Calculated properties

Sr2GeO4 in Ama2
functional: LDA
calculated E_g^dir: 3.174 eV

Ga1 O4 Ta1 in C2/m, No. 12
functional: OFR2
calculated E_g^dir: 4.449 eV

Ge2 Hf1 O8 Zr1 in P-42m, No. 111
functional: DSH
calculated E_g^dir: 3.586 eV
median optical transition energy E_med: 10.84 eV

O9 Pb1 Ti4 in C2, No. 5
functional: r2SCAN+rVV10
calculated E_g^dir: 3.122 eV

Ag1 Se2 Y1 in C2/m, No. 12
functional: DD-RSH-CAM
calculated E_g^dir: 2.884 eV

BaCu4Se3 in Cmcm
functional: r2SCAN
remark: doubtful: the gap is so narrow that the bands may be crossed or inverted
calculated E_g^dir: 0.361 eV

Hf2 O8 Ti1 Zr1 in C2/m, No. 12
functional: DD-r2SCANH
calculated E_g^dir: 4.633 eV

C7H11NO4 in P21, No. 4, at 4 GPa
functional: LDA
calculated E_g^dir: 4.193 eV

Hg1 S1 Te3 Zn3 in R3m, No. 160, +1.5% biaxial strain in the (0001) plane
functional: PBE0-1/3
calculated E_g^dir: 1.781 eV

BaZrS4 in C2/c, on the lattice of BaTiS4
functional: r2SCAN
calculated E_g^dir: 2.115 eV

Ag1 F6 S16 Sb1 in C2/c, No. 15, at 2 GPa
functional: r2SCAN+D3(BJ)-ATM
calculated E_g^dir: 2.678 eV

Ca2 H2 O3 in P-3m1, No. 164, +1.6% uniaxial strain along [11-20]
functional: GLLB-SC
calculated E_g^dir: 7.594 eV

Bi2 Sb1 Sc1 Te6 in Pm, No. 6
functional: LDA
calculated E_g^dir: 0.618 eV

beta-BaHfP2O8
functional: HSE06
calculated E_g^dir: 6.388 eV
median optical transition energy E_med: 13.30 eV

wurtzite-stannite Cu2ZnGeS4 in Pmn21, No. 31, -1.6% uniaxial strain along [010]
functional: HSE06
calculated E_g^dir: 1.846 eV
experimental value: unstrained Cu2ZnGeS4 (Pmn21): smallest direct gap 2.38 eV (300 K, electrolyte electroreflectance)

Al1 Ga7 Se7 Te1 in P3m1, No. 156, at 1 GPa
functional: GW (G₀W₀@r2SCAN)
calculated E_g^dir: 1.936 eV

H6 Pd1 Rb2 in Fm-3m, No. 225, +1% biaxial strain in the (001) plane
functional: GW (G₀W₀@r2SCAN)
calculated E_g^dir: 6.182 eV

Cl2 O2 Pb2 Zn1 in C2/m, No. 12
functional: HSE06
calculated E_g^dir: 3.666 eV

Cd1 F1 O2 Sb1 in P21/m, No. 11, +1% uniaxial strain along [010]
functional: HSE06+D3
calculated E_g^dir: 3.199 eV
harmonic average of the effective mass of holes over crystal directions: 0.830 m0
strain energy: 0.514 meV per atom
axial stress under uniaxial loading (tensile positive): 1.011 GPa

Ge1 N8 Si2 Zr3 in Cm, No. 8, at 10 GPa
functional: SCAN+rVV10
calculated E_g^dir: 0.844 eV

C22Br14 in C2/m
functional: ωB97X
calculated E_g^dir: 6.904 eV

Ga5AsSb4 in I-4
functional: HSE12
calculated E_g^dir: 1.137 eV
experimental value: GaAs0.2Sb0.8 (alloy, F-43m): band gap 0.68 eV (polycrystal, 300 K, optical)

C4H6O2 in P21/c, No. 14, at 6 GPa
functional: HSE06+D3
calculated E_g^dir: 6.598 eV
harmonic average of the effective mass of holes over crystal directions: 3.014 m0

Mg2PbH6 in P-31m
functional: HSE06
calculated E_g^dir: 2.315 eV
polycrystalline shear modulus in the Voigt-Reuss-Hill approximation: 22.14 GPa
Young's modulus E in the Hill approximation: 56.55 GPa
C11: 79.39 GPa
C12: 30.39 GPa
C13: 28.40 GPa